Computed values

Sc3GaO6 [Cmc21] by r2SCAN -> conduction-band density-of-states effective mass 11 mₑ, effective density of states in the conduction band at 300 K 9.5e+20 cm^-3, spacing of the two lowest CBs 0.00 eV, effective hole mass 1.5 mₑ, hole DOS mass mdh 2.0 mₑ, NV (300 K) 7.3e+19 cm^-3
ordered Sr0.25Ca0.75Br2 [R-3m] by r2SCAN+rVV10 -> Ca–Br nearest-neighbor distance 2.90 Å, Sr–Br nearest-neighbor distance 3.02 Å
CaPdAu4 [F-43m] by r2SCAN -> dNN(Au–Au) 2.73 Å, Ca–Au nearest-neighbor distance 3.21 Å, Pd–Au nearest-neighbor distance 3.21 Å
Ba2TiSe4 [P21/m] by r2SCAN+rVV10 -> average Ba Bader charge 1.48 e, average Ti Bader charge 1.64 e, average Se Bader charge -1.15 e
MgMn5Ti(PO4)6 [P1] by r2SCAN+U -> 3d-projected electron count per Mn site in the occupied bands 5.0, band center ε_3d − E_VBM of occupied Mn states -3.30 eV, 3d-projected electron count per Ti site in the occupied bands 1.9, band center ε_3d − E_VBM of occupied Ti states -5.45 eV, 3p-projected electron count per P site in the occupied bands 1.0, band center ε_3p − E_VBM of occupied P states -6.48 eV
EuRu2P2 [I4/mmm] by r2SCAN -> perceptual lightness L* 71, CIELAB a* 3, b* (CIELAB color) -2, colour coordinate C* (CIELAB) 3
Sc4SiSe3 [I4/mmm] by r2SCAN -> 3d-projected electron count per Sc site in the occupied bands 1.9, Sc 3d-band center vs. EF (occupied states) -3.14 eV, 3p-projected electron count per Si site in the occupied bands 3.4, Si 3p-band center vs. EF (occupied states) -2.27 eV, 4p-projected electron count per Se site in the occupied bands 4.7, Se 4p-band center vs. EF (occupied states) -4.97 eV
MoO3 [Pc] by HSE06 -> calculated energy gap 3.67 eV; vs experimental value: MoO3 (Pnma): band gap 2.8 eV (powder, diffuse reflectance)
ScCu12 [I4/mmm] by r2SCAN -> real relative permittivity (n² − k²) at 633 nm -8.1, dielectric loss factor ε″ at 633 nm wavelength 13
K3Cu2NiBr9 [P-3m1] by r2SCAN+U+rVV10 -> mean atomic volume 26.3 Å3/atom
PaS2Br2 [C2/m] by r2SCAN+rVV10 shifted to the HSE06 gap -> principal refractive index at 589 nm (axis nearly normal to the ab plane) 2.11, refractive index at 589 nm for light polarized at 10° to a 2.32, index of refraction at 8° to the b-axis for a wavelength of 589 nm 3.71
Ti3Ir2In3 [P-62m] by r2SCAN -> ρλ product along the least favorable axis 55.9 ×10⁻¹⁶ Ω m²
PtO2(O2) [C2/m] by r2SCAN+rVV10 -> electron effective mass me* along the b direction 2.2 mₑ, me* at 5° from a 2.3 mₑ, electron effective mass along a direction 5° from the reciprocal axis c* 6.6 mₑ
CaLaIrO6 [P-31c] by r2SCAN -> spontaneous magnetization 0.18 T, degree of spin polarisation at the Fermi energy 100 %
AgNbS2 [P63/mmc] by r2SCAN -> bulk elastic modulus 98 GPa
Sc6GeAs2Te3 [C2/m] by r2SCAN -> 4s-projected electron count per As site in the occupied bands 1.6, As 4s-band center vs. EF (occupied states) -11.49 eV, 4p-projected electron count per As site in the occupied bands 4.1, As 4p-band center vs. EF (occupied states) -3.40 eV, 5s-projected electron count per Te site in the occupied bands 1.7, Te 5s-band center vs. EF (occupied states) -12.35 eV